Calculated properties

* KNaGeF6 (F-43m): DFT-PBE mean electronic relative permittivity 1.875, long-wavelength refractive index (mean over directions) 1.369, birefringence (extraordinary less ordinary index) 0.000
* rock-salt LiI: DFT-PBE mean electronic relative permittivity 4.130, long-wavelength refractive index (mean over directions) 2.032, birefringence (extraordinary less ordinary index) 0.000 [observed: electronic permittivity 3.8 (tabulated), refractive index 1.96 (298 K, Eu-activated)]
* Zr3Si3N8 (Imm2): DFT (r2SCAN) mean electronic relative permittivity 7.088
* fluorite-type SrCl2 (Fm-3m), started as Pbcn: DFT-PBEsol mean electronic relative permittivity 3.018, long-wavelength refractive index (mean over directions) 1.737, birefringence (extraordinary less ordinary index) 0.000 [observed: electronic permittivity 2.86 (Lorentz-oscillator analysis of infrared reflectivity), refractive index 1.6]
* wurtzite GaN (P6_3mc), +1.5% uniaxial strain along [11-20], other dimensions held: DFT (r2SCAN) mean electronic relative permittivity 5.491, long-wavelength refractive index (mean over directions) 2.343 [observed: unstrained GaN (P63mc): electronic permittivity 5.3; unstrained GaN (wurtzite, P63mc): refractive index 2.4 (at 555 nm, 300 K)]
* ordered Hf0.5Zr0.5S2 (P2/m), +1% biaxial strain in the (100) plane: PBE+D3(BJ) (remark: doubtful) mean electronic relative permittivity 9.292, long-wavelength refractive index (mean over directions) 3.048
* Se (P3121), +1% biaxial strain in the (0001) plane: PBE+D3(BJ) (remark: doubtful) mean electronic relative permittivity 19.73, long-wavelength refractive index (mean over directions) 4.442 [observed: unstrained Se (P3121): electronic permittivity 8 (in the basal plane, 298 K, crystalline), refractive index 2.79 (single crystal, at 1060 nm, in the basal plane, 293 K)]
* WMoSe2Te2 (P3m1): PBE+D3(BJ) (remark: doubtful) mean electronic relative permittivity 15.84, long-wavelength refractive index (mean over directions) 3.980
* TiSiO4 (Cmmm): DFT-PBE (remark: doubtful) mean electronic relative permittivity 5.748
* AlCl3 (R-3c): PBE+D3(BJ) mean electronic relative permittivity 3.679
* Pb2ZrTiO6 (I4mm), +0.8% uniaxial strain along [001]: DFT-PBEsol mean electronic relative permittivity 6.816, long-wavelength refractive index (mean over directions) 2.611, birefringence (extraordinary less ordinary index) -0.068 [observed: PbZr0.5Ti0.5O3 (alloy, P4mm): refractive index 2.54 (film, ellipsometry at 633 nm); PbZr0.5Ti0.5O3 (perovskite, P4mm): electronic permittivity 5.64 (film, spectroscopic ellipsometry)]
* Mg2CdZnO4 (Pm), +1.6% biaxial strain in the (001) plane, other dimensions held: DFT-PBEsol (remark: doubtful) mean electronic relative permittivity 4.245, long-wavelength refractive index (mean over directions) 2.060
* Ca2ZnN2 (I4/mmm), +2.4% biaxial strain in the (001) plane: DFT-PBEsol (remark: doubtful) mean electronic relative permittivity 6.372, long-wavelength refractive index (mean over directions) 2.524
* MgCdZn2O4 (Pm): DFT-PBE (remark: doubtful) mean electronic relative permittivity 4.118, long-wavelength refractive index (mean over directions) 2.029
* wurtzite CuI (P6_3mc), +3% uniaxial strain along [0001], other dimensions held: DFT-PBE (remark: doubtful) mean electronic relative permittivity 6.154, long-wavelength refractive index (mean over directions) 2.481 [observed: unstrained CuI (F-43m): refractive index 2.437 (at 488 nm); unstrained CuI (zincblende, F-43m): electronic permittivity 5.5]
* SnSe2 (I-42d): DFT-PBEsol (remark: doubtful) mean electronic relative permittivity 8.570, long-wavelength refractive index (mean over directions) 2.928 [observed: SnSe2 (P-3m1): electronic permittivity 9.4 (along c), refractive index 3.26 (at 589 nm, middle principal value)]